Computed values

DFT-PBEsol run on BaAu₂ (Imma), on the lattice of BaHg2 finished: density of states within about 0.4 eV of the Fermi level = 0.342 states/eV per atom
PBEsol+DMFT run on Ti3Au (P4/mmm) finished: largest lasting moment of a d shell in the paramagnet = 0.216 μB, largest instantaneous moment of a d shell = 1.685 μB, mass enhancement of the quasiparticles = 1.218
rMS-RPBEl run on InSb₃S₃Te₃ (Pm) (remark: doubtful: it includes the strain energy of another functional's geometry) finished: formation energy = -0.1 eV per atom
DFT (LDA) run on Fe₃GaIn₂ (P4/mmm) (remark: doubtful: it relaxed to a cell whose proportions differ from the given one's by over 8%) finished: formation energy = 0.1 eV per atom
SevenNet-l3i5 (machine-learned potential) run on Ru₄IrPdGe₂ (P4̄m2) (remark: without LO-TO splitting) finished: highest zone-center phonon frequency = 203 cm⁻¹
SevenNet-l3i5 (machine-learned potential) run on K2PbCd2Te4 (C2/m), -2% uniaxial strain along [100] finished: energy relative to the unstrained cell = 1.248 meV/atom, uniaxial stress, positive in tension = -0.552 GPa
DFT-PBEsol run on SrYAuS₃ (P2₁/m) finished: theoretical band gap = 0.2 eV
r2SCAN+D3(BJ) run on C₈H₈Fe₂N₈O₄S₂ (P1̄) finished: lattice constant a = 6.246 Å, density = 1.949 g/cm³, mean distance to the nearest neighbour = 1.218 Å
DFT-HSE06 run on Si2CO6 (C2), +1% biaxial strain in the (001) plane finished: theoretical band gap = 8.1 eV
DFT-HSE06 run on Ga2Al6N6AsP (Cm) finished: theoretical band gap = 0.4 eV
DFT-r2SCAN run on Rb2O (Pnma) finished: volume = 24 Å³ per atom [lab value: Rb2O (Fm-3m): volume 25.52 Å³/atom (diffraction)]
DFT-r2SCAN run on Na₃ReO₄ (Imm2) (remark: doubtful) finished: mean electron effective mass = 6.85 electron masses